Benchmark for CaIn2O4 (Pnma)

Band gap: calculated: HSEsol 3.65 eV; hybrid DFT (HSE06) 3.53 eV; DD-r2SCANH with spin-orbit coupling 4.57 eV; r2SCANh 3.50 eV; DFT (r2SCAN) 2.65 eV | lab: 3.88 eV (orthorhombic, powder, diffuse reflectance); 3.2 eV (powder, approximate, RuO2-loaded photocatalyst)